Computed values

When YAsS (P4/nmm) is calculated with r2SCAN+rVV10, the cell volume per atom is 20 Å³ per atom. We ran HSE06 hybrid DFT on PtP2 (C2/c) and found that its cell volume per atom is 17 Å³ per atom. When PtP2 (Pa-3) is measured, the volume is 15.40 Å³/atom (diffraction). When CuAlTeS (#9) is calculated with r2SCAN+rVV10, the cell volume per atom is 22 Å³ per atom. We ran r2SCAN meta-GGA on Mg2PtSi (#194) and found that its cell volume per atom is 17 Å³ per atom. In experiments on it, the volume is 16.73 Å³/atom (diffraction). When TiSn2O6 (#136) is calculated with r2SCAN meta-GGA, the cell volume per atom is 12 Å³ per atom. We ran HSE06 hybrid DFT on zinc-blende AlP (F-43m) and found that its cell volume per atom is 21 Å³ per atom. We ran r2SCAN meta-GGA on chalcopyrite LiGaTe2 and found that its cell volume per atom is 30 Å³ per atom. When PbFCl-type CaHBr is calculated with r2SCAN+rVV10, the cell volume per atom is 19 Å³ per atom. Experiment gives it a volume of 19.62 Å³/atom (diffraction). We ran r2SCAN+rVV10 on Sr4As2O (I4/mmm) and found that its cell volume per atom is 27 Å³ per atom. When Cu2ZnSiTe4 (I-4) is calculated with r2SCAN+rVV10, the cell volume per atom is 26 Å³ per atom. We ran r2SCAN+rVV10 on Cu2MgSiSeS3 (#8) and found that its cell volume per atom is 19 Å³ per atom. We ran HSE06+D3 on BaYAgTe3 (#63) and found that its cell volume per atom is 30 Å³ per atom. As measured, it has a volume of 31.42 Å³/atom (diffraction). We ran r2SCAN meta-GGA on Cu2HgSnTe3Se (Cm) and found that its cell volume per atom is 29 Å³ per atom. We ran HSE06+D3 on chalcopyrite AgAlTe2 and found that its cell volume per atom is 29 Å³ per atom. When it is measured, the volume is 29.31 Å³/atom (diffraction). We ran r2SCAN meta-GGA on Sc2Ir (Fd-3m) and found that its cell volume per atom is 19 Å³ per atom. We ran r2SCAN+rVV10 on KMgCl3 (#221) and found that its cell volume per atom is 24 Å³ per atom. When Sc3Bi2Te (#12) is calculated with r2SCAN+rVV10, the cell volume per atom is 26 Å³ per atom. We ran r2SCAN+rVV10 on KCuZnTe2 (Cm) and found that its cell volume per atom is 27 Å³ per atom. We ran r2SCAN meta-GGA on NdFe4B4 (#86) and found that its cell volume per atom is 11 Å³ per atom. When Mn3Co2RuAs3 (#38) is calculated with r2SCAN meta-GGA, the cell volume per atom is 14 Å³ per atom. When Sc2SnSb (#166) is calculated with r2SCAN meta-GGA, the cell volume per atom is 25 Å³ per atom. We ran r2SCAN+rVV10 on Y5Ge6 (#65) and found that its cell volume per atom is 22 Å³ per atom. We ran r2SCAN meta-GGA on TiVGaC (#164) and found that its cell volume per atom is 13 Å³ per atom. We ran r2SCAN meta-GGA on HgBeSe2 (#122) and found that its cell volume per atom is 22 Å³ per atom.